First-principles data

At the HSE06 level, a neutral Sn-on-Si antisite (next to 1 Ge, 2 Si and 1 Sn) in Si5Ge4Sn (C2) (40-atom cell) shows a calculated maximum bandgap in the neighbourhood of the Fermi energy of 0.905 eV and a calculated E_LUMO − E_HOMO of 0.905 eV. At the HSE06 level, silver incorporated on the copper sublattice in Cu1 Rh1 Si2 Zr1 (I-4m2, #119) (1/5 substitution) shows a density of electronic states g(E) within roughly 0.4 eV on either side of the Fermi level of 0.352 states/eV per atom. At the LDA level, Mo1 Nb1 Se2 Te2 (P-6m2, #187) shows a density of electronic states g(E) within roughly 0.4 eV on either side of the Fermi level of 0.622 states/eV per atom. At the r2SCAN+D3(BJ)-ATM level, Cd1 Ga1 Zn1 (P4/nmm, #129) shows a density of electronic states g(E) within roughly 0.4 eV on either side of the Fermi level of 0.308 states/eV per atom. According to vdW-DF-C09, Co1 Fe1 Ni1 Pd1(110) surface (P4mm, #99) (5.4 Å thick layer) has a calculated band gap of 0.00 eV. According to PBEsol, dinickel orthosilicate spinel has a unit cell dimension a of 8.019 Å. As measured, Ni2SiO4 (Fd-3m) has a = 8.044 Å (296 K, diffraction). According to N12, a (101) surface slab of Co2 Fe2 Pd1 (≈11-Å-thick layer with the outermost Co substituted by Mn, indices in the ordered crystal's lattice basis) has a calculated band gap of 0.00 eV. According to r²SCAN, Al2 In1 N4 Sc1(010) surface (C2/m, #12) (7.6 Å thick layer) has a VBM depth below vacuum of 4.28 eV. According to HSE06, LuScNi2Ga4 (Amm2) has a compression modulus of 112 GPa. At the LDA level, cobalt incorporated on the rhodium sublattice (site 1 of 2) in Al16 Rh7 Ti6 (Fm-3m, #225) (1/7 substitution) shows a substitution energy of 0.87 eV. At the HSEsol level, the (101) surface of SrRuGa (P4/nmm) (11.3 Å film) (remark: doubtful: it includes the strain energy of another functional's geometry) shows a surface energy σ of 1.17 J/m^2. According to HSEsol, a (10-10)-oriented surface of barium iridium trioxide (BaIrO3) (P6_3mc, #186) (19.8 Å thick layer) (remark: doubtful: it includes the strain energy of another functional's geometry) has a surface energy σ of 0.47 J/m^2. According to mBEEF, niobium incorporated on the aluminum sublattice (next to 1 N) in Al6 C3 N2 (R-3m, #166) (1/24 substitution) has a total spin magnetic moment of the cell of 1.909 μB and a maximum site-projected spin moment of 1.068 μB. At the LDA level, B4 Fe1 Nb1 (P6/mmm, #191) shows a density of electronic states g(E) within roughly 0.4 eV on either side of the Fermi level of 0.393 states/eV per atom. According to HSE12, Al1 Sc4 Zn3(11-20) surface (R-3m, #166) (11.7 Å thick layer) has a calculated band gap of 0.00 eV. According to LDA, the (110) surface of TaMo2Si6 (C2/m) (8.5 Å film) has a density of electronic states g(E) within roughly 0.2 eV on either side of the Fermi level of 0.460 states/eV per atom. At the HSE06 level, the (101) surface of Zr4NiCu (P4/mcc) (6.0 Å film) shows a calculated band gap of 0.00 eV. According to r²SCAN, Ca3 La1 Pd4 (P4/mmm, #123) has a density of electronic states g(E) within roughly 0.4 eV on either side of the Fermi level of 0.351 states/eV per atom. At the r²SCAN level, the (100) surface of KNaCdSnS4 (I-4) (7.0 Å film) shows a surface energy σ of 0.32 J/m^2. At the r2SCAN+rVV10 level, sulfur incorporated on the fluorine sublattice (6-fold site) in F7 Ni1 Rb3 (P4/mbm, #127) (1/28 substitution) shows a total spin magnetic moment of the cell of 1 μB and a maximum site-projected spin moment of 1.346 μB. At the r²SCAN level, the (100) surface of In4PAs2Sb (I-42m) (6.1 Å film) shows a calculated band gap of 0.00 eV. According to HSE06, the (110) surface of VMo (Fd-3m) (17.2 Å film) has a density of electronic states g(E) within roughly 0.2 eV on either side of the Fermi level of 0.707 states/eV per atom. At the PBEsol level, F6 In1 Ni1 (R-3, #148) (remark: doubtful) shows an E_form of -1.99 eV per atom. At the r2SCAN+D3(BJ) level, Al5 Ga1 In2 S4 Se4 (Cm, #8) (remark: doubtful) shows an electron band mass of 0.50 m₀.